First-principles data

| Compound | Space group | System | Functional | Remark | Result | measured |
|---|---|---|---|---|---|---|
| TaMoCo6 | P-6m2 | - | AM05 | doubtful: it includes the strain energy of another functional's geometry | formation energy -0.16 eV per atom | - |
| zinc telluride (ZnTe) | No. 181 | - | PBEsol | - | volume per atom 25.1 Å³/atom | ZnTe (F-43m): volume = 28.08 Å³/atom (diffraction) |
| CuHg2GaSe2S2 | P1 | - | vdW-DF-cx | - | volume per atom 23.9 Å³/atom | - |
| CsRbAl2S4 | C2 | - | DD-r2SCANH+SOC | - | theoretical band gap 5.77 eV | - |
| Al1 Li2 O4 Sc1 | No. 121 | - | PBEsol | - | bulk modulus K 90 GPa | - |
| As1 Ga1 In1 P1 | No. 115 | under uniaxial strain of +1.5% in the [001] direction, other dimensions fixed | PET-OMat-S (machine-learned potential) | without LO-TO splitting | highest phonon wavenumber at q = 0 (without LO–TO splitting) 321 cm-1 | - |
| In1 Sb1 Te2 | No. 166 | - | PET-OMAD-S (machine-learned potential) | - | Voigt–Reuss–Hill shear modulus 17.53 GPa; VRH Young's modulus 44.88 GPa; elastic stiffness c11 60.37 GPa; elastic stiffness c12 17.90 GPa; elastic stiffness c13 27.96 GPa; elastic stiffness c33 39.77 GPa | - |
| Cd5 S2 Se1 Te2 | No. 12 | - | PBEsol | - | DOS near E_F (about ±0.2 eV) 0.164 states/eV per atom | - |
| Cd1 Mg2 O4 Zn1 | No. 121 | +0.8% equibiaxial strain in (001) | PBE0-1/3 | - | theoretical direct gap E_g,dir 4.448 eV | - |
| As1 Ba2 | No. 225 | - | r2SCAN+D3(BJ) | - | DOS near E_F (about ±0.2 eV) 0.613 states/eV per atom; avg. Fermi velocity v_F 4.088 10⁵ m/s; Drude ħω_p (rms average over x, y and z) 2.731 eV; mean ρ_0 × λ over crystal directions 30.81 10⁻¹⁶ Ω m² | - |
| Fe6 Si1 Sn1 | No. 123 | - | AM05 | - | formation energy -0.17 eV per atom | - |
| Al1 Ta1 | No. 194 | - | PET-OMAD-S (machine-learned potential) | - | volume per atom 16.7 Å³/atom | - |
| Hf2PtS3Se3 | P3m1 | - | LDA | - | theoretical direct gap E_g,dir 1.124 eV | - |
| CsIrSe2 | P63/mmc | - | rSCAN | - | volume per atom 25.4 Å³/atom | - |
| fct CoPt | - | uniaxially strained by +1.2% along [110] | MEAM (force field) | without LO-TO splitting | highest phonon wavenumber at q = 0 (without LO–TO splitting) 222 cm-1 | - |
| Au1 Cl3 Cs1 K3 | No. 221 | +1.5% equibiaxial strain in (111) | r2SCAN | - | lattice parameter along the a axis 6.656 Å; ρ 3.120 g/cc; average distance from each atom to its closest neighbor 3.328 Å; d_min(Cl–first shell) 3.328 Å; distance from chlorine to the furthest atom in its first coordination sphere 3.328 Å; perpendicular strain ε_⊥ along the (111) normal -1.811 % | - |